Calculated properties

Ba2SnTiO6 (No. 225) (-3% uniaxial strain along [110], other dimensions held) was studied in rigid-ion Morse (force field), where its energy relative to the unstrained cell equals 11.89 meV/atom and its uniaxial stress, positive in tension equals -9.780 GPa.
Within SevenNet-0 (machine-learned potential), La2WMoN6 (Pmm2) is found to have a volume of 14.5 Å³/atom.
InAl2 (No. 164) was studied in DFT (PBE), where its density equals 4.578 g/cm³, its mean distance to the nearest neighbour equals 2.929 Å, its lattice constant a equals 3.055 Å, its lattice constant c equals 7.573 Å and its mean distance from the In site to its 12 nearest neighbours equals 3.122 Å.
ScPb2NbO6 (No. 25) (+0.5% uniaxial strain along [010]) was studied in mBJ, where its computed smallest direct gap equals 2.918 eV. Experiment gives unstrained ScPb2NbO6 (alloy, Pm-3m) a band gap of 3.2 eV (optical absorption edge).
Sn4S5SeTe2 (No. 8) (+1.5% biaxial strain in the (010) plane) was studied in DFT (PBE) (remark: doubtful: the average over energy may be far from the value at the Fermi level itself, and can even change the other way), where its density of states within about 0.4 eV of the Fermi level equals 0.189 states/eV per atom.
HgZnSiSe2S2 (No. 81) was studied in DFT (PBEsol), where its lattice constant a equals 5.303 Å, its lattice constant c equals 11.33 Å, its density equals 5.380 g/cm³, its mean distance to the nearest neighbour equals 2.293 Å, its shortest distance from Se to its first shell of neighbours equals 2.292 Å and its longest distance from Se to its first shell of neighbours equals 2.636 Å.
Within SCAN, beta-gallium selenide (+3.38% shear strain between [1-100] and [0001]) is found to have a computed band gap of 1.24 eV. When unstrained GaSe (P63/mmc) is measured, the band gap is 2.0 eV.
Within DFT (PBE), Cd2SSe (No. 166) (-1.6% biaxial strain in the (0001) plane) is found to have a volume of 21.8 Å³/atom.
Within DFT (PBEsol), AgBr (Fm-3m) (on the lattice of AgCl) is found to have a mean electron mass of 0.18 m_e. In the lab, unstrained AgBr (Fm-3m) shows an electron mass of 0.29 m_e (polaron).
Within DFT (PBE), MgH4O2Cl2 (No. 12) is found to have a lattice constant a of 8.001 Å, a lattice constant b of 8.492 Å, a lattice constant c of 3.719 Å, a density of 1.786 g/cm³, a mean distance to the nearest neighbour of 1.373 Å and a β of the conventional cell of 105.0 °. In experiments on MgH4O2Cl2 (C2/m), a = 7.389, b = 8.55, c = 3.649 Å (powder, on the paper's own axes).
Ga2SeS (No. 186) (+2% uniaxial strain along [1-100]) was studied in mBJ, where its hole mass (harmonic mean over directions) equals 0.468 m_e.
Within rev-vdW-DF2, CaRuN2 (No. 160) is found to have a density of 4.895 g/cm³, a mean distance to the nearest neighbour of 1.973 Å, a lattice constant a of 3.347 Å, a lattice constant c of 17.75 Å and a mean distance from the Ca site to its 3 nearest neighbours of 2.203 Å.
Within DFT (PBE), a free-standing 2D crystal of hafnium diselenide is found to have a hole mass (harmonic mean over directions) of 0.183 m_e.
strontium gallium tantalate (No. 87) (-1% uniaxial strain along [001]) was studied in DFT (PBE), where its computed band gap equals 4.15 eV.
Within DFT (r2SCAN), CSi3 (No. 156) is found to have a lowest optical phonon at the zone centre (negative if imaginary) of 103.9 cm⁻¹.
Mn2Co4SnSb (No. 166) was studied in PET-OMat-S (machine-learned potential), where its elastic constant C44 equals 69.59 GPa.